{"compound": "Ag2Li", "space_group": "P2/m", "method": "DFT (LDA)", "bulk modulus [GPa]": 66}
{"compound": "ordered In0.75Ga0.25P", "space_group": "Cm", "system": "(100)-plane biaxial strain: -1%", "method": "DFT-PBE", "mean electron effective mass [electron masses]": 0.06}
{"compound": "COSrZn2", "space_group": "P3m1", "method": "DFT-PBE", "density of states within about 0.2 eV of the Fermi level [states/eV per atom]": 0.122}
{"compound": "TiHfSe4", "space_group": "Imma", "method": "PET-MAD-S 1.6 (machine-learned potential)", "volume [Å³ per atom]": 24}
{"compound": "CNNb2", "space_group": "R-3m", "system": "(10-10)-plane biaxial strain: +1.5%", "method": "BLYP", "density of states within about 0.2 eV of the Fermi level [states/eV per atom]": 0.319, "mean Fermi velocity [10⁵ m/s]": 6.942}
{"compound": "O3RuSr", "space_group": "Pm-3m", "system": "at 10 gigapascals", "method": "PET-OMat-S (machine-learned potential)", "volume [Å³ per atom]": 12, "lab value": "O3RuSr (Pnma) at ambient pressure: volume = 12.08 Å³/atom (diffraction)"}
{"compound": "CrInNa2O4", "space_group": "C2/m", "system": "(001)-plane biaxial strain: +1.5%", "method": "DFT-r2SCAN", "largest spin moment on one atom [μB]": 2.925}
{"compound": "cotunnite (PbCl2)", "space_group": "Pnma", "system": "+3% biaxial strain in the (001) plane", "method": "DFT-PBEsol", "remark": "doubtful", "mean electron effective mass [electron masses]": 1.23}